First-principles data

At the LDA level, monoclinic Cd3Ga2SnO8 (Cm) (+2.4% biaxial strain in the (001) plane) (remark: doubtful) shows a reciprocal of the direction-averaged inverse hole effective mass of 1.330 m_0.

According to SevenNet-0 (machine-learned potential), rhombohedral Zn2SnGeO6 (R3) (-0.8% biaxial strain in the (10-10) plane) has an average volume per atom of 11 Å^3/atom.

At the PBE level, monoclinic LiCa4GaAs4 (Cm) (+1.6% uniaxial strain along [001]) shows a lowest optical phonon frequency at Γ (imaginary shown as negative) of 77.89 cm-1.

According to optB88-vdW, orthorhombic SrCl2 (Pnnm) (on the lattice of CaCl2) (remark: without LO-TO splitting) has a highest phonon wavenumber at q = 0 (without LO–TO splitting) of 270 cm-1.

At the HSE06@PBE level, GaAlAs2 (P-4m2) (on the lattice of GaAlP2) shows a computed minimum direct band gap of 1.987 eV.

According to PBEsol, rock-salt InN (on the lattice of ZrN) has a Voigt–Reuss–Hill shear modulus of 129.6 GPa, a Young's modulus (Voigt–Reuss–Hill average) of 329.1 GPa, an elastic stiffness constant C11 of 407.0 GPa, an elastic stiffness constant C12 of 153.7 GPa and an elastic stiffness constant C44 of 131.6 GPa.

At the PBE+rVV10L level, hexagonal MnNiP (P-62m) (+1.6% biaxial strain in the (0001) plane) shows a magnetic moment of 0.8 μ_B/atom.

According to HSE06, triclinic NiTa2O6 (P-1) has a maximum local spin moment of 1.693 μB. Measurements on NiTa2O6 (P42/mnm) find an ordered moment of 1.6 μB (for Ni, 1.5 K, neutron powder diffraction).